Calculated properties

Crystal & Symmetry & measured & Method & Remark & Mean atomic volume [Å³ per atom] \\
\hline
Zr₂CrTi₂Mn & Cmcm, #63 & - & HSE06 hybrid DFT & doubtful: it relaxed to a cell whose proportions differ from the given one's by over 8% & 16.8 \\
CuPdBiSe₃ & P2₁2₁2₁, #19 & volume 22.66 Å³/atom (diffraction) & r2SCAN+D3(BJ)-ATM & - & 22.6 \\
Hg₈SeS₃Te₄ & C2, #5 & - & r2SCAN meta-GGA & - & 31.0 \\
Ta₄TiWMo₁₀ & Cmmm, #65 & - & PET-OMat-S (machine-learned potential) & - & 16.3 \\
MgHgZn₂S₄ & Cm, #8 & - & HSE06 hybrid DFT & - & 22.1 \\
Ag₂SnSi₃As₆ & P1, #1 & - & GGA-PBEsol & - & 23.2 \\
Ta₃NbCo₈Ga₄ & Pm-3m, #221 & - & MACE-MPA-0 (machine-learned potential) & - & 13.0 \\
Ti2TeSe6 & C2/m & - & r2SCAN+D3(BJ) & - & 24.5 \\